Mo3P (I-42m): calculated and measured properties

Band gap
- calculated, r2SCAN+rVV10: 0.00 eV
- calculated, SCAN: 0.00 eV
- calculated, LAK: 0.00 eV
- calculated, TPSS: 0.00 eV
- calculated, HSE06: 0.00 eV
- calculated, LDA: 0.00 eV
- calculated, PBEsol: 0.00 eV
- calculated, BLYP: 0.00 eV
- calculated, r2SCAN+D3(BJ)-ATM: 0.00 eV
- calculated, PBE: 0.00 eV
- calculated, r²SCAN: 0.00 eV
- calculated, AM05: 0.00 eV
- lab: 0 eV (a metal, no gap)

Volume
- calculated, r²SCAN: 14.45 Å³/atom
- calculated, PBE: 14.62 Å³/atom
- calculated, r2SCAN+rVV10: 14.36 Å³/atom
- calculated, PBEsol: 14.22 Å³/atom
- calculated, PET-OMAD-S (machine-learned potential): 14.25 Å³/atom
- calculated, MACE-MPA-0 (machine-learned potential): 14.27 Å³/atom
- calculated, PET-OMat-S (machine-learned potential): 14.61 Å³/atom
- lab: 14.46 Å³/atom (173 K, diffraction)

Lattice constant c
- calculated, r²SCAN: 4.821 Å
- calculated, PBEsol: 4.8 Å
- calculated, PBE: 4.844 Å
- lab: 4.827 Å (α-V3S type)

Superconducting temperature
- calculated, r²SCAN: 11 K
- calculated, r2SCAN, by McMillan's formula: 12 K
- calculated, r2SCAN, by Allen and Dynes formula: 12 K
- lab: 5.31 K
- lab: 5.3 K (body-centred tetragonal)
- lab: 5.5 K (by resistivity, magnetisation and heat capacity, on a polycrystal)

Density
- calculated, r2SCAN+rVV10: 9.21 g/cm³
- calculated, PBE: 9.05 g/cm³
- calculated, PBEsol: 9.306 g/cm³
- calculated, r²SCAN: 9.16 g/cm³
- lab: 9.07 g/cm³ (α-V3S type, 298 K)

Lattice constant a
- calculated, PBEsol: 9.737 Å
- calculated, PBE: 9.833 Å
- calculated, r²SCAN: 9.804 Å
- lab: 9.794 Å (α-V3S type)
- lab: 9.793 Å (173 K, diffraction)
- lab: 9.791 Å (tetragonal alpha-V3S type, 300 K, powder XRD)